Calculated properties

Experiment gives CdTe (P63mc) a band gap of 1.47 eV (film, UV-Vis absorption).
Task: estimate the HSE06@PBE result for wurtzite CdTe [P6₃mc] (P = 0.5 GPa).
Answer: theoretical direct gap E_g,dir 1.343 eV

Q: What does optB88-vdW give for rhombohedral Nb₄Te₃ [R3̄m]?
A: The average DOS within approximately ±0.2 eV of the Fermi level is 1.053 states/eV per atom.

Task: estimate the PBEsol result for orthorhombic Mg₁₄AlGa [Amm2].
Answer: atomic volume 21 Å3/atom

Q: What does PBE+D3(BJ) give for AgBiCl4 [C2/m]?
A: The ΔE_f is -0.9 eV/atom.